Simulation summary

r²SCAN run on cubic ordered Hf₀.₅Zr₀.₅Fe₂ (F-43m) finished: cell volume per atom = 14.7 Å³/atom
r2SCAN+rVV10 run on Sb3Te2S (P-3m1) finished: cell volume per atom = 30.3 Å³/atom
r²SCAN run on rhombohedral NaYS₂ (R-3m) finished: cell volume per atom = 22.6 Å³/atom [experiment: volume = 22.49 Å³/atom (302 K, diffraction)]
HSE run on tetragonal La₂PbO (P4/nmm) finished: cell volume per atom = 26.8 Å³/atom
r²SCAN run on triclinic Ca₂ZrTiSi₂O₁₀ (P-1) finished: cell volume per atom = 12.1 Å³/atom
r²SCAN run on monoclinic CaAlF₅ (P2₁/c) finished: cell volume per atom = 12.9 Å³/atom [experiment: CaAlF5 (C2/c): volume = 13.09 Å³/atom (diffraction)]
r2SCANh run on monoclinic GeSeS (P2₁/c) finished: cell volume per atom = 27.4 Å³/atom
r²SCAN run on perovskite CaRuO₃ finished: cell volume per atom = 11.3 Å³/atom [experiment: volume = 11.29 Å³/atom (diffraction)]
r²SCAN run on orthorhombic Ta₃Al (Cmcm) finished: cell volume per atom = 17.3 Å³/atom
r²SCAN run on rhombohedral InZr₄Te₈ (R-3m) finished: cell volume per atom = 34.5 Å³/atom
r²SCAN run on boron sillenite (Bi₁₂BO₂₀) finished: cell volume per atom = 15.3 Å³/atom
r²SCAN run on cubic Ac₃PbC (Pm-3m) finished: cell volume per atom = 32.9 Å³/atom
r²SCAN run on trigonal VFe₃Al₂ (P-3m1) finished: cell volume per atom = 12.1 Å³/atom
r²SCAN run on orthorhombic K₂NaAlP₂ (Ibam) finished: cell volume per atom = 25.2 Å³/atom
r²SCAN run on monoclinic Ni₂V₂O₇ (P2₁/c) finished: cell volume per atom = 11.2 Å³/atom [experiment: volume = 11.33 Å³/atom (diffraction)]
HSE run on tetragonal CuGa₃As₂Se₂ (P-4m2) finished: cell volume per atom = 22.6 Å³/atom
r2SCAN+rVV10 run on hexagonal BiTa₇O₁₉ (P-6c2) finished: cell volume per atom = 12.4 Å³/atom [experiment: volume = 12.43 Å³/atom (diffraction)]
r²SCAN run on orthorhombic La₆BO₆N₃ (Cmc2₁) finished: cell volume per atom = 15.8 Å³/atom [experiment: La6BO6N3 (Cmcm): volume = 15.84 Å³/atom (diffraction)]
r²SCAN run on orthorhombic DyTcFe (Imma) finished: cell volume per atom = 17.4 Å³/atom
HSE run on monoclinic AgClF (P2₁/c) finished: cell volume per atom = 27.2 Å³/atom
r²SCAN run on monoclinic LiYSiO₄ (P2₁/c) finished: cell volume per atom = 11.8 Å³/atom
r²SCAN run on orthorhombic Si₂(CN₂)N₂ (Aea2) finished: cell volume per atom = 13.2 Å³/atom
r²SCAN run on tetragonal MgWIr₂ (P4/mmm) finished: cell volume per atom = 15.0 Å³/atom
r2SCAN+rVV10 run on rhombohedral InAsTe₃ (R3m) finished: cell volume per atom = 29.7 Å³/atom